{"formula": "hexagonal La2Hg2Te", "sg": "P6_3/mmc", "xc": "a learned potential, which relaxed it where DFT didn't", "volume, as a learned potential alone relaxes it [Å³ per atom]": 30.20, "formation energy, as a learned potential alone relaxes it [eV per atom]": -0.999, "energy above rivals, as a learned potential alone relaxes it [meV per atom]": 99}
{"formula": "Li3NbO4", "sg": "P-1", "xc": "r2SCAN+rVV10", "net magnetic moment [μB per atom]": 0.00}
{"formula": "Sr2In", "sg": "I4/mmm", "xc": "GGA-PBEsol", "density [g/cm³]": 4.15, "states at Fermi level [per eV per atom]": 0.83}
{"formula": "triclinic NaLi2(CN2)(N3)", "sg": "P-1", "xc": "r2SCAN+rVV10", "net magnetic moment [μB per atom]": 0.00}
{"formula": "BaZnPF", "sg": "P4/nmm", "xc": "r²SCAN", "density [g/cm³]": 5.15, "energy above competing phases [meV/atom]": -14, "cohesive energy [eV/atom]": 4.05}
{"formula": "AgBr", "sg": "R-3m", "measured": "AgBr (Fm-3m): volume 24.04 Å³/atom (diffraction)", "xc": "vdW-DF-cx", "volume [Å³ per atom]": 26.5}
{"formula": "nevskite (BiSe)", "xc": "r2SCAN+rVV10", "width of the hyperbolic range of photon energy [eV]": 0.00, "plasmonic quality −ε1/ε2 at 633 nm": 0.00}
{"formula": "orthorhombic LiInTiS4", "sg": "Imma", "xc": "r²SCAN", "remark": "without LO-TO splitting", "highest zone-center phonon frequency [cm⁻¹]": 376}